Calculated properties

* Ge2LaO10Sc2Y in C2, monoclinic: DFT (PBEsol) formation energy per atom -2.93 eV atom⁻¹
* GaNbSc in P4/nmm, tetragonal: DFT (PBEsol) formation energy per atom -0.45 eV atom⁻¹
* Sb2Se2Te in R3m, rhombohedral: rev-vdW-DF2 cell volume per atom 28.9 Å3/atom; vs expt.: volume = 28.79 Å³/atom (diffraction)
* TaNbW6 in P4/mmm: DFT (LDA) (remark: doubtful: the k-mesh, or the interpolation on it, may be too coarse) mean density of states in a window of roughly ±0.2 eV centred on E_F 0.384 states/eV per atom
* Ir3Ru in Pm-3m, cubic: DFT (PBEsol) mean density of states in a window of roughly ±0.4 eV centred on E_F 0.915 states/eV per atom, highest zone-center phonon frequency of the computed cell 243.5 cm^-1
* AlCuNiTi in F-43m, cubic, +1% biaxial strain in the (001) plane: hybrid DFT (HSE06) theoretical E_gap 0.00 eV
* Ca6ZrSe8 in Fm-3m, +2.4% biaxial strain in the (111) plane: hybrid DFT (HSE06) theoretical E_gap 2.48 eV
* ordered Cd0.75Hg0.25S0.75Te0.25 in R3m, rhombohedral: LC-ωPBE theoretical E_g^dir 5.889 eV, Hill shear modulus 18.98 GPa, E_VRH 51.85 GPa, C11 95.21 GPa, C12 51.94 GPa, C13 46.14 GPa